Simulation summary

| crystal | space group | system | observed | theory | calculated band gap E_g [eV] |
|---|---|---|---|---|---|
| SnSSe | P3m1 | - | SnSSe (alloy, P-3m1): band gap = 1.59 eV (nanostructure, diffuse reflectance) | LDA (VWN) | 0.2 |
| PbSnSe2 | R-3m | - | - | DFT (PBEsol) | 0.0 |
| ordered AlAs0.5Sb0.5 | Pmn2_1 | -1.5% strain applied along the [010] axis | - | DFT (PBE) | 0.9 |
| B1 zinc(II) oxide | - | - | ZnO (phase not stated): band gap = 3.35 eV (bulk, listed as optical band gap) | GW (G0W0 from LDA) | 2.6 |
| ZnCdGa4O8 | F-43m | -4.5% biaxial strain in the (001) plane | - | GLLB-SC | 4.0 |
| AlOCl | Pmmn | +2% uniaxial strain along [100] | - | HSE06@PBE | 7.1 |
| WS3 | P6/mmm | - | - | rVV10 | 0.0 |
| PbSiCSe | R3m | at 2 GPa | - | HSE06@PBE | 1.3 |
| Ga3AlAs4 | Cm | - | Ga0.75Al0.25As (alloy, F-43m): band gap = 1.81 eV (film, 300 K, direct, reflectivity) | HSE06@PBE | 1.5 |
| GeSb2S4 | R-3m | - | - | DFT (PBEsol) | 0.0 |
| Ru5Pt | Pmmn | under biaxial strain of -0.75% in the (001) plane | - | DFT (PBEsol) | 0.0 |
| TmAs | Fm-3m | on the lattice of TmSb | - | DFT (PBEsol) | 0.0 |
| ScGaGeSiO7 | P1 | - | - | hybrid DFT (HSE06) | 5.8 |
| NiAs-type MoN | P63/mmc | -2.4% uniaxial strain along [0001] | unstrained MoN (phase not stated): band gap = 0 eV (a metal, no gap) | DFT (r2SCAN) | 0.0 |
| ScSnSe2I | I-4m2 | +3% strain applied along the [001] axis | - | DFT (PBEsol) | 0.7 |
| Nb2P5 | Pnma | -0.5% biaxial strain in the (001) plane | unstrained Nb2P5 (Pnma): band gap = 0 eV (a metal, no gap) | DFT (PBE) | 0.0 |
| AlB7N8 | P-6m2 | - | - | GLLB-SC | 5.1 |
| InSc3O6 | Cm | under biaxial strain of +3.6% in the (010) plane | - | r2SCAN0 | 5.8 |
| TaVMoO8 | Cm | under biaxial strain of -1.5% in the (100) plane | - | rSCAN | 1.3 |
| Sn3GeO8 | C2/m | -1.6% uniaxial strain along [010] | - | DFT (PBEsol) | 1.0 |
| ordered Sn0.1Si0.4Ge0.5 | I-4m2 | - | - | DFT (r2SCAN) | 0.4 |
| TiHf2NbS8 | Cmm2 | - | - | DFT (LDA) | 0.0 |
| ordered KCl0.5Br0.5 | R-3m | under biaxial strain of -0.5% in the (0001) plane | - | GW (G0W0 from PBE) | 7.3 |
| ordered Sn0.2Si0.8C | P3m1 | - | - | RPBE | 0.6 |
| ordered PbS0.75Se0.25 | R-3m | -3% (0001) biaxial strain, out-of-plane dimension fixed | - | DFT (PBEsol) | 0.0 |
| CsCd4P3 | R-3m | - | - | PBE0 | 1.2 |
| InGa3N4 | P3m1 | -1% uniaxial strain along [0001] | InGa3N4 (alloy, P63mc): band gap = 2.55 eV (film, 105 nm, 295 K, optical transmission) | PBE+D3(BJ) | 0.9 |
| berthierite (FeSb2S4) | - | under biaxial strain of +2.4% in the (001) plane | - | DFT (r2SCAN) | 0.7 |
| CdSn2O3 | P4/nmm | at the lattice parameters of MgSn2O3 | - | DFT (LDA) | 0.0 |
| BaCaMg4As4 | P2/m | under biaxial strain of -2.4% in the (001) plane | - | HSE06@PBE | 1.6 |
| Pb6HgZnSe8 | P2/m | - | - | DFT (PBE) | 0.8 |
| Cd2ZnF6 | Immm | external pressure of 3 GPa | - | HSE06@PBE | 5.2 |